DFT results

Within PBE, ZnTe (space group F-43m) (+2% biaxial strain in the (001) plane) (remark: without LO-TO splitting) is found to have a highest zone-center phonon of 184 cm⁻¹. Measurements on unstrained ZnTe (zinc blende, F-43m) find a highest zone-centre phonon of 177 cm⁻¹ (single crystal, 300 K, off-resonance Raman).

Within SCAN, a sheet of TlI is found to have an electron affinity of 2.46 eV.

Within PET-MAD-S 1.6 (machine-learned potential), RbPb₂PBr₂ (space group P6̄m2) (+2% biaxial strain in the (0001) plane) is found to have a volume of 33.2 Å³ per atom.

Ni₃Pd₃Sb₂ (space group I4̄m2) was studied in MACE-MPA-0 (machine-learned potential), where its lowest optical phonon at the zone centre (negative if imaginary) equals 55.51 cm⁻¹.

Within rev-vdW-DF2, B₂NP (space group P6̄m2) is found to have a bulk modulus of 91 GPa.

Ge₃Si₁₃ (space group Pm) was studied in PBE0@PBE, where its theoretical smallest direct gap equals 1.890 eV.

Within LDA, Mg₅CdO₆ (space group C2/m) is found to have a theoretical smallest direct gap of 2.873 eV.

SrGa2H2 (space group P-3m1) (on the lattice of BaGa2H2) was studied in PBEsol, where its density of states within about 0.2 eV of the Fermi level equals 0.046 states/eV per atom.

Within PBEsol, InGa₅As₃Sb₃ (space group Cm) (+6.75% shear strain between [100] and [010]) is found to have an energy relative to the unstrained cell of 10.28 meV/atom and a shear stress of 1.838 GPa.

Within HSE06@PBE, PbAl₂ZrO₆ (space group R32) is found to have a theoretical smallest direct gap of 4.247 eV.

Rb2Na2PBr (space group P4mm) was studied in PET-MAD-S 1.6 (machine-learned potential), where its shear modulus (Hill average) equals 9.21 GPa, its Young's modulus (Hill average) equals 23.35 GPa, its elastic constant C11 equals 38.33 GPa, its elastic constant C12 equals 0.02 GPa, its elastic constant C13 equals 12.12 GPa and its elastic constant C33 equals 25.58 GPa.

Within SevenNet-l3i5 (machine-learned potential), ZrWAl6 (space group C2/m) is found to have a shear modulus (Hill average) of 37.23 GPa, a Young's modulus (Hill average) of 101.8 GPa, a Poisson's ratio (Hill average) of 0.367, a longitudinal speed of sound in a polycrystal of 5.631 km/s, a transverse speed of sound in a polycrystal of 2.577 km/s and an elastic Debye temperature of 341.9 K.

InGaP₂ (space group P3m1) was studied in PBE, where its theoretical band gap equals 0.50 eV. In the lab, Ga0.5In0.5P (alloy, F-43m) shows a band gap of 1.85 eV (direct).

Within revPBE, ZnHgSSe (space group Pmm2) (-1.5% biaxial strain in the (001) plane) (remark: doubtful: the gap is so narrow that the bands may be crossed or inverted) is found to have a theoretical band gap of 0.12 eV.

GaAl2Sb2As (space group Imm2) (+1.5% biaxial strain in the (001) plane) was studied in r2SCAN, where its theoretical smallest direct gap equals 0.854 eV.

Within LDA (VWN), CrSe₂ (space group Fd3̄m) is found to have a magnetic moment of 0.72 μB per atom.